When Hf2CoRhSb2 (No. 6) is calculated with HSE, the calculated electronic band gap is 1.15 eV.

We ran r²SCAN+U on RbEuMnO3 (No. 63) and found that its calculated electronic band gap is 0.28 eV.

When Mg2RuH4 (No. 63) is calculated with HSE, the calculated electronic band gap is 1.63 eV.

When CsMgZnF6 (No. 74) is calculated with HSE, the calculated electronic band gap is 0.43 eV.

When ScCuGe (P-62m) is calculated with HSE, the calculated electronic band gap is 0.00 eV.

When CrSiO3 (No. 15) is calculated with HSE, the calculated electronic band gap is 2.49 eV.

We ran r²SCAN on CsTlHfF6 (No. 149) and found that its calculated electronic band gap is 5.51 eV.

When Cu5F8 (C2/m) is calculated with HSE, the calculated electronic band gap is 0.00 eV.

We ran r²SCAN on La2Zn5Si3 (P4mm) and found that its calculated electronic band gap is 0.00 eV.

When PbIn2PaCl8 (No. 10) is calculated with r²SCAN+rVV10, the calculated electronic band gap is 1.21 eV.

When ZrPd2Cu (No. 139) is calculated with r²SCAN, the calculated electronic band gap is 0.00 eV.

We ran HSE on La3Ir3O11 (No. 201) and found that its calculated electronic band gap is 0.00 eV. Experimentally, La3Ir3O11 (Pn-3) has a band gap of 0.06 eV (onset of infrared optical conductivity below about 50 K).

We ran HSE on Ca4AuBi (No. 11) and found that its calculated electronic band gap is 0.00 eV.

We ran r²SCAN on Zr5AgBi3 (No. 193) and found that its calculated electronic band gap is 0.00 eV.

When Zr5Fe2Sb (I4/mcm) is calculated with r²SCAN, the calculated electronic band gap is 0.00 eV.

When Fe6OF11 (No. 8) is calculated with r²SCAN+U, the calculated electronic band gap is 1.36 eV.

We ran HSE on KMoBr6 (No. 15) and found that its calculated electronic band gap is 0.87 eV.

We ran GW (G₀W₀@r²SCAN) on Al2O3 (C2/m) and found that its calculated electronic band gap is 7.47 eV. In experiments on Al2O3 (α, R-3c), the band gap is 8.8 eV (300 K).

When SrPdSn2Ge (No. 107) is calculated with HSE, the calculated electronic band gap is 0.00 eV.

We ran r²SCAN+rVV10 on Cs3Br2Cl (Immm) and found that its calculated electronic band gap is 4.92 eV.

We ran GW (G₀W₀@r²SCAN) on Na4TiO4 (No. 2) and found that its calculated electronic band gap is 6.01 eV.

We ran HSE on CsBH4 (P42/nmc) and found that its calculated electronic band gap is 6.93 eV.

When MgGa2As2 (No. 10) is calculated with HSE, the calculated electronic band gap is 0.00 eV.

We ran HSE on NbRhIr4 (No. 65) and found that its calculated electronic band gap is 0.00 eV.

We ran r²SCAN+U+rVV10 on kambaldaite (NaNi4(CO3)3(OH)3·3H2O) and found that its calculated electronic band gap is 4.11 eV.

We ran r²SCAN on LaAlSn (No. 156) and found that its calculated electronic band gap is 0.00 eV.

When C13H15BrF4N2 (No. 9) is calculated with r²SCAN+rVV10, the calculated electronic band gap is 3.29 eV.

When C20H36N6NiS2 (No. 2) is calculated with HSE, the calculated electronic band gap is 3.73 eV.

We ran HSE on Sr4CmTi5O15 (No. 12) and found that its calculated electronic band gap is 0.00 eV.

We ran r²SCAN on HfAu2Zn (No. 225) and found that its calculated electronic band gap is 0.00 eV.

When C8H7BrO2 (No. 4) is calculated with HSE, the calculated electronic band gap is 3.76 eV.

We ran HSE on Ba2In2O5 (No. 12) and found that its calculated electronic band gap is 3.17 eV. When Ba2In2O5 (Ima2) is measured, the optical gap is 2.94 eV (at an unstated temperature, by diffuse reflectance spectroscopy, on a polycrystal).